Computed values

* ScSb₃Se₄Te₂ (Cm), -3% strain along the [010] axis, no transverse cell relaxation: r2SCAN+D3(BJ) calculated smallest direct gap 0.803 eV
* BaScO₆I (P312): LC-ωPBE calculated smallest direct gap 9.743 eV
* Na₂SrSe₂ (P3̄m1), under biaxial strain of -1% in the (112̄0) plane: mTASK calculated smallest direct gap 5.804 eV
* Cs₃SbBr₆ (Fm3̄m): HSE06 hybrid DFT calculated smallest direct gap 3.596 eV
* AlGaO₃ (C2/c), at the lattice parameters of ScGaO₃: r2SCANh calculated smallest direct gap 3.404 eV; vs lab value: AlGaO3 (alloy, R-3c): band gap 6.45 eV (film, XPS energy-loss onset)
* ScAlSb₂ (P6₃mc): r2SCAN+D3(BJ) (remark: doubtful: the gap is so narrow that the bands may be crossed or inverted) calculated smallest direct gap 0.905 eV
* CaF2 (P42/mnm): DFT (PBEsol) calculated smallest direct gap 6.805 eV; vs lab value: CaF2 (fluorite, Fm-3m): smallest direct gap 11.7 eV (single crystal, Γ15-Γ1 interband transition, above exciton peak, reflection spectra)
* CsAgC₂ (P4₂/mmc): GW (G0W0 from r2SCAN) calculated smallest direct gap 4.228 eV
* PbZn₃S₃Te (R3m): r2SCANh calculated smallest direct gap 2.082 eV
* KBi₂NbS₆ (C2/m): LC-ωPBE calculated smallest direct gap 6.152 eV
* C₁₀H₁₂N₂ (P1̄): B1WC calculated smallest direct gap 4.210 eV
* BaSr₂Ti₃O₉ (P3̄m1), under biaxial strain of +2.4% in the (0001) plane: HSE06 hybrid DFT calculated smallest direct gap 3.249 eV
* ordered Ga₀.₂Al₀.₈As₀.₂Sb₀.₈ (Cm): HSE12s calculated smallest direct gap 1.650 eV
* Cs3K2AgSb2 (R-3m), -1.2% biaxial strain in the (10-10) plane: sX-LDA calculated smallest direct gap 1.422 eV
* Ca₃Ga₃Si₂SbO₁₄ (P321), under biaxial strain of -1.5% in the (0001) plane: mBJ calculated smallest direct gap 5.862 eV
* ordered Hf₀.₅Ti₀.₅O₂ (P4̄2₁m), under biaxial strain of -0.8% in the (001) plane: HSE06 hybrid DFT calculated smallest direct gap 4.098 eV
* Mg₃Zn₃S₄Se₂ (P3m1), +2% [11̄00] uniaxial strain: TASK calculated smallest direct gap 3.582 eV
* SrLuF₅ (Immm): DFT (PBEsol) calculated smallest direct gap 5.530 eV
* CdPb4Se5 (I4/mmm), +2% biaxial strain in the (110) plane, other dimensions held: DD-PBE0 calculated smallest direct gap 0.972 eV
* lead zinc tungstate (I4/m): HSE06 hybrid DFT calculated smallest direct gap 3.646 eV
* β-tellurium trioxide, -0.8% [0001] uniaxial strain: TPSSh calculated smallest direct gap 2.542 eV
* Ba₂GeO₂S₂ (P2₁/m): DSH calculated smallest direct gap 4.936 eV
* Y3LuSc2O9 (P3m1), on the lattice of La3LuSc2O9: LAK calculated smallest direct gap 4.113 eV
* Bi₃GaS₃Te₃ (Pm), under biaxial strain of -1.2% in the (001) plane: GW (G0W0 from r2SCAN) calculated smallest direct gap 1.152 eV, median energy of the optical transitions 3.453 eV
* C₇H₉N (Fdd2), under 0.5 GPa: HSE06+D3 calculated smallest direct gap 5.317 eV
* ordered Cd₀.₇₅Zn₀.₂₅Se₀.₆₂₅Te₀.₃₇₅ (P3m1), strained +2.25% in shear between [0001] and [11̄00]: r2SCAN meta-GGA calculated smallest direct gap 0.483 eV
* BaCu₂O₂ (I4₁/amd): HSE06 hybrid DFT calculated smallest direct gap 2.727 eV
* BaPb₂Te₃ (P3̄m1), under biaxial strain of +1% in the (0001) plane: HSE06 hybrid DFT calculated smallest direct gap 1.770 eV, median energy of the optical transitions 3.543 eV
* K₂MgGeS₄ (I4̄2m): DFT-LDA calculated smallest direct gap 2.698 eV
* Cs₂PdHgBr₆ (I4/mmm), -1% [100] uniaxial strain: evGW0@PBEsol calculated smallest direct gap 2.567 eV
* BaBiCuS₂Se (Cmcm): SCAN0 calculated smallest direct gap 3.009 eV
* Ga₄AlB₃P₈ (Pmm2): r2SCAN meta-GGA calculated smallest direct gap 0.653 eV